Task: estimate the PET-OMat-S (machine-learned potential) result for Bi-IV (biaxially strained by -1.5% in the (100) plane).
Answer: volume 32.2 Å³/atom
In experiments on unstrained Bi (R-3m), the volume is 35.39 Å³/atom (diffraction).

Q: What does r²SCAN give for fluorite-type CoSi2 (Fm-3m) (+1.6% biaxial strain in the (110) plane)?
A: The volume is 12.7 Å³/atom.
In the lab, unstrained CoSi2 (Fm-3m) shows a volume of 12.87 Å³/atom (diffraction).

Q: What does GGA-PBE give for SrAl₂HfO₆ (Imm2) (biaxially strained by +0.8% in the (001) plane)?
A: The volume is 10.7 Å³/atom.

Q: What does GGA-PBEsol give for Sr₂Y₂CP₂ (P6̄m2) (-1.5% [11̄00] uniaxial strain)?
A: The volume is 26.1 Å³/atom.

Q: What does LDA give for MgLaAlO₄ (I4mm)?
A: The volume is 11.5 Å³/atom.

Q: What does SevenNet-l3i5 (machine-learned potential) give for NiAsSe (P2₁3) (under 8 GPa pressure)?
A: The volume is 15.7 Å³/atom.
Experiment gives NiAsSe (P213) at ambient pressure a volume of 16.66 Å³/atom (diffraction).

Task: estimate the rigid-ion Morse (force field) result for ordered SrZr₀.₅Ti₀.₅O₃ (P4/mmm) (P4/mmm-type order, 67% pairs of dissimilar atoms).
Answer: volume 13.2 Å³/atom

Task: estimate the GGA-PBEsol result for ordered Mg₀.₂Cd₀.₈Se₀.₄Te₀.₆ (I4̄m2).
Answer: volume 31.3 Å³/atom

Q: What does MACE-MPA-0 (machine-learned potential) give for Mn2Fe5 (R-3m) (+1.5% uniaxial strain along [0001])?
A: The volume is 11.1 Å³/atom.

Q: What does AM05 give for SnMgO2 (P4/nmm)?
A: The volume is 14.0 Å³/atom.

Q: What does GGA-PBE give for ScIn₃O₆ (R32) (R32-type order, 38% pairs of dissimilar atoms)?
A: The volume is 13.0 Å³/atom.

Q: What does vdW-DF-cx give for AuAg₉InSb (Pm)?
A: The volume is 18.1 Å³/atom.

Task: estimate the MACE-MPA-0 (machine-learned potential) result for GeSi3C3Sn (P3m1) (remark: doubtful: it relaxed to a cell whose proportions differ from the given one's by over 8%).
Answer: volume 14.3 Å³/atom

Q: What does GGA-PBE give for Ga₂TiO₅ (C2/c) (+0.8% [010] uniaxial strain)?
A: The volume is 10.6 Å³/atom.

Task: estimate the r²SCAN result for ordered PbZr₀.₅Ti₀.₅O₃ (Pmm2) (biaxially strained by +1% in the (001) plane).
Answer: volume 13.9 Å³/atom

Q: What does GGA-PBE give for RhCo (P3̄m1) (+0.5% [112̄0] uniaxial strain)?
A: The volume is 12.8 Å³/atom.

Task: estimate the GGA-PBEsol result for CuCdAlO₃ (P3m1).
Answer: volume 10.5 Å³/atom

Task: estimate the AM05 result for rutile GeO₂ (P4₂/mnm).
Answer: volume 9.7 Å³/atom
Experimentally, it has a volume of 9.22 Å³/atom (diffraction).

Q: What does PBE+U give for Li₂AgNiO₃ (Pm)?
A: The volume is 11.0 Å³/atom.

Task: estimate the LDA result for layered Li₂MnO₃ (C2/m) (-1.6% [010] uniaxial strain).
Answer: volume 7.7 Å³/atom
In the lab, unstrained Li2MnO3 (C2/m) shows a volume of 8.24 Å³/atom (diffraction).

Q: What does LDA give for Ba2TiTaO6 (P4/mmm)?
A: The volume is 12.8 Å³/atom.

Q: What does GGA-PBEsol give for PdNi₃Al₄ (P4/mmm)?
A: The volume is 12.3 Å³/atom.

Task: estimate the MACE-MPA-0 (machine-learned potential) result for PdGe (P2₁3).
Answer: volume 16.0 Å³/atom
In experiments on PdGe (Pnma), the volume is 15.75 Å³/atom (diffraction).

Q: What does MACE-MPA-0 (machine-learned potential) give for A-type La₂O₃ (biaxially strained by -3% in the (112̄0) plane)?
A: The volume is 16.0 Å³/atom.
Experiment gives unstrained La2O3 (Ia-3) a volume of 18.62 Å³/atom (diffraction).

Task: estimate the GGA-PBEsol result for MnFeAl₂ (P4/mmm).
Answer: volume 12.0 Å³/atom

Task: estimate the r²SCAN result for BaS (P6₃/mmc).
Answer: volume 33.5 Å³/atom
As measured, BaS (Fm-3m) has a volume of 32.58 Å³/atom (diffraction).

Task: estimate the GFN1-xTB (tight binding) result for Ga₂AlP₃ (P3m1) (P3m1-type order, 17% pairs of dissimilar atoms).
Answer: volume 22.1 Å³/atom

Task: estimate the PBE+D3(BJ) result for ZrSn4S10 (P-3m1).
Answer: volume 22.4 Å³/atom

Q: What does r²SCAN give for ordered Hf₀.₅Ti₀.₅Si₀.₅Ge₀.₅ (Pm) (biaxially strained by -1% in the (001) plane)?
A: The volume is 16.3 Å³/atom.

Q: What does PET-OMAD-S (machine-learned potential) give for LiCaAgAl (F-43m) (at 5 GPa)?
A: The volume is 17.6 Å³/atom.

Q: What does MACE-MPA-0+D3(BJ) (machine-learned potential) give for InGa3O6 (Cm)?
A: The volume is 11.9 Å³/atom.

Q: What does GGA-PBEsol give for SrCdF₄ (R3̄m) (under 4 GPa pressure)?
A: The volume is 13.9 Å³/atom.